First-principles data

At the r²SCAN level, zinc telluride shows a volume of 28.6 Å^3/atom. As measured, it has a volume of 28.08 Å³/atom (diffraction).
At the PBEsol level, monoclinic Cd3InGa2P3Se3 (Cm) shows a compression modulus of 63 GPa.
According to r²SCAN, orthorhombic Mg2CdPt3Zn2 (Immm) has a DOS near E_F (about ±0.2 eV) of 0.253 states/eV per atom.
According to PET-OMat-S (machine-learned potential), orthorhombic SrPb3Te4 (Cmmm) has a Voigt–Reuss–Hill shear modulus of 18.99 GPa, an aggregate Young's modulus Y (VRH) of 48.47 GPa, a ν (Hill average) of 0.276, a longitudinal sound speed in the polycrystalline material of 2.963 km/s, a transverse acoustic velocity v_T in polycrystalline form of 1.647 km/s and a θ_D^el of 165.2 K.
According to PBEsol, tetragonal Rb2SO2F4 (I4/mmm) has a compression modulus of 20 GPa.
According to r²SCAN, orthorhombic Gd2Mn2Si5Ge (Amm2) (remark: without LO-TO splitting) has a highest-frequency Γ mode without LO–TO splitting of 437 cm-1.
According to PBEsol, Cs2Li2PtO4 (C2/m) has a compression modulus of 60 GPa.
According to PBEsol, orthorhombic In2Ga4AlN7 (Imm2) has a volume of 12.3 Å^3/atom.
According to HSE06, tetragonal lead metatantalate (P4/mmm) has a density ρ of 8.901 g/cc, an average nearest-neighbor distance ⟨d_NN⟩ of 2.051 angstrom, a unit-cell parameter a of 3.939 angstrom, a unit cell dimension c of 7.995 angstrom and an avg. NN distance at the Pb site (12 neighbors) of 2.757 angstrom.
According to optB88-vdW, tetragonal Zr2GaSb3 (P-4m2) has a ΔE_f of -0.57 eV atom⁻¹.
At the r²SCAN level, HfRu3B (Pm-3m) shows a DOS near E_F (about ±0.2 eV) of 0.445 states/eV per atom.
According to HSE06, orthorhombic Ba2SrZnS4 (Cmmm) has a calculated electronic band gap of 2.19 eV.